Simulation summary

PET-OMat-S (machine-learned potential) gives Sc3PS2 (Immm) a bulk modulus of 95 GPa. PET-OMat-S (machine-learned potential) gives the Ag-Ru-Rh-Co compound AgRuRh2Co2 (Pmm2, #25) (1 + 1 superlattice) a bulk modulus of 139 GPa. r²SCAN predicts that MgCu2-type ScAl2 has a bulk modulus of 95 GPa. GGA-PBEsol predicts that FrKAgAuTe2 (P-3m1, #164) (2 + 2 superlattice) has a bulk modulus of 29 GPa. rev-vdW-DF2 gives fluorite-type SnO2 (Fm-3m, #225) a bulk modulus of 173 GPa. In experiments on SnO2 (P42/mnm), the bulk modulus is 212.3 GPa (single crystal, 298 K, ultrasonic pulse superposition). GGA-PBEsol gives SrCaAg2AsP (P-3m1, #164) (2 + 2 superlattice) a bulk modulus of 62 GPa. r²SCAN predicts that YPdAsP (P4/nmm, #129) has a bulk modulus of 101 GPa. EAM (force field) gives the Mo-W-Fe-Pt compound MoWFe2Pt4 (P4/mmm, #123) (1 + 1 superlattice) a bulk modulus of 200 GPa. rev-vdW-DF2 predicts that ordered PdAl0.5Ga0.5 (P4/mmm, #123) (1 + 1 superlattice) has a bulk modulus of 143 GPa. PET-OMat-S (machine-learned potential) gives the Fe-Co-Ga compound Fe2CoGa4 (I4/mmm, #139) a bulk modulus of 145 GPa. PET-MAD-S 1.6 (machine-learned potential) gives Ca2Mg2TaNbN6 (C2) (1 + 1 superlattice) a bulk modulus of 131 GPa. DFT-LDA predicts that the cesium aluminum bismuth hydride CsAlBiH (P3m1, #156) has a bulk modulus of 29 GPa. GGA-PBEsol predicts that InBiTeSe (R-3m) (2 + 2 superlattice) has a bulk modulus of 41 GPa. SevenNet-l3i5 (machine-learned potential) predicts that the Mo-Pt compound MoPt2 (I4/mmm, #139) (remark: doubtful: it relaxed to a cell whose proportions differ from the given one's by over 8%) has a bulk modulus of 242 GPa. HSE gives HfSb2 (P4/nmm) a bulk modulus of 96 GPa. MACE-MPA-0 (machine-learned potential) gives NbRuO4 (Cmmm) (1 + 1 superlattice) a bulk modulus of 203 GPa.